Task: estimate the HSE06 hybrid DFT result for a (100)-oriented surface of CaPt₂AlSi (P4/nmm, tetragonal) (d_slab = 16.5 Å).
Answer: computed Eg 0.0 eV

Q: What does HISS give for CaGa₄ (Fmmm, orthorhombic)?
A: The computed Eg is 0.0 eV.

Task: estimate the HSE06 hybrid DFT result for a (001)-oriented surface of VW₂Si₆ (C222, orthorhombic) (d_slab = 6.4 Å).
Answer: computed Eg 0.0 eV

Q: What does HSE06 hybrid DFT give for inverse Heusler Fe₂CoSi?
A: The computed Eg is 0.0 eV.

Task: estimate the r2SCAN+rVV10 result for the (110) surface of Ta3Ni2 (I4/mmm) (8.9 Å film).
Answer: computed Eg 0.0 eV

Task: estimate the HSE06 hybrid DFT result for a (100)-oriented surface of ordered InP₀.₄As₀.₆ (C2, monoclinic) (d_slab = 4.7 Å).
Answer: computed Eg 0.8 eV
As measured, InP0.4As0.6 (alloy, F-43m) has a band gap of 0.79 eV (film, 77 K, photoluminescence).

Q: What does HSE06 hybrid DFT give for a (100)-oriented surface of ScHfIr₂ (I4/mmm, tetragonal) (d_slab = 6.6 Å)?
A: The computed Eg is 0.0 eV.

Q: What does DFT (PBEsol) give for LuNiAl₂ (Cmcm, orthorhombic)?
A: The computed Eg is 0.0 eV.

Q: What does WC give for a (001)-oriented surface of MoSi2-type OsAl₂ (d_slab = 16.6 Å)?
A: The computed Eg is 0.0 eV.

Task: estimate the r2SCAN meta-GGA result for a (001)-oriented surface of MnNiGe (Pnma, orthorhombic) (d_slab = 10.5 Å).
Answer: computed Eg 0.0 eV

Task: estimate the DFT (PBEsol) result for a (11-20)-oriented surface of Nb₂Mo₃ (R-3m, rhombohedral) (d_slab = 9.0 Å).
Answer: computed Eg 0.0 eV

Q: What does r2SCAN+D4 give for Ga₆PAs₅ (C2, monoclinic)?
A: The computed Eg is 1.1 eV.

Q: What does HSE06 hybrid DFT give for the (110) surface of VMo4Ir5 (P4/mmm) (3.9 Å film)?
A: The computed Eg is 0.0 eV.

Q: What does HSE06 hybrid DFT give for WRhPt (Imm2, orthorhombic)?
A: The computed Eg is 0.0 eV.

Task: estimate the HSE06 hybrid DFT result for a (100)-oriented surface of Ca₃N₂ (tricalcium dinitride) (C2/m, monoclinic) (d_slab = 19.4 Å).
Answer: computed Eg 1.2 eV
Measurements on bulk Ca3N2 (α, anti-bixbyite, Ia-3) find a band gap of 1.55 eV.

Q: What does HSE06 hybrid DFT give for a two-dimensional crystal of Mn₂NiO₈ (P-3, trigonal) (3-layer-thick film)?
A: The computed Eg is 2.0 eV.

Task: estimate the HISS result for a (11-20)-oriented surface of PtNi₃Al₆ (P3m1, trigonal) (d_slab = 6.1 Å).
Answer: computed Eg 0.0 eV

Q: What does DFT-LDA give for B2 MoW (Pm-3m)?
A: The computed Eg is 0.0 eV.

Task: estimate the HSE06 hybrid DFT result for a (010)-oriented surface of GeSiCSn (Pmm2, orthorhombic) (d_slab = 5.6 Å).
Answer: computed Eg 0.0 eV

Task: estimate the SG4 result for La₆InSn₂ (P-62m, hexagonal).
Answer: computed Eg 0.0 eV

Task: estimate the DFT (PBEsol) result for HfNbSn (I4/mmm, tetragonal).
Answer: computed Eg 0.0 eV

Q: What does r2SCAN+rVV10 give for Sr2Ag2ZrS5 (C2/m)?
A: The computed Eg is 0.6 eV.

Task: estimate the r2SCAN+D3(BJ)-ATM result for a (110)-oriented surface of Mg₄ZnSn₃ (P4/mmm, tetragonal) (d_slab = 9.1 Å).
Answer: computed Eg 0.0 eV

Q: What does r2SCAN meta-GGA give for a (110)-oriented surface of RhNiAl₂ (Fm-3m, cubic) (d_slab = 4.1 Å)?
A: The computed Eg is 0.0 eV.

Task: estimate the LAK result for AgCd₂GaSe₄ (Fmm2, orthorhombic).
Answer: computed Eg 1.2 eV
When AgCd2GaSe4 (phase not stated) is measured, the band gap is 1.74 eV (77 K, approximate value).

Task: estimate the MS0 result for a (11-20)-oriented surface of Mg₃Hf₂ (R-3m, rhombohedral) (d_slab = 7.9 Å).
Answer: computed Eg 0.0 eV

Task: estimate the HSE06 hybrid DFT result for BaLaPd₂P₂ (P-3m1, trigonal).
Answer: computed Eg 0.0 eV

Task: estimate the HSE06 hybrid DFT result for the (111) surface of Ni6Zn2C (Fm-3m) (8.3 Å film).
Answer: computed Eg 0.0 eV

Task: estimate the HSE06 hybrid DFT result for a (010)-oriented surface of Pt₃Si (C2/m, monoclinic) (d_slab = 7.8 Å).
Answer: computed Eg 0.0 eV

Q: What does DFT-LDA give for a (110)-oriented surface of Pd₂NiAu₃Sn₆ (C2/m, monoclinic) (d_slab = 12.1 Å)?
A: The computed Eg is 0.0 eV.

Task: estimate the HSE06 hybrid DFT result for a (010)-oriented surface of Pd₈AuIn₂ (Immm, orthorhombic) (d_slab = 10.6 Å).
Answer: computed Eg 0.0 eV

Task: estimate the r2SCAN meta-GGA result for Pb6S2SeTe3 (C2/m).
Answer: computed Eg 0.9 eV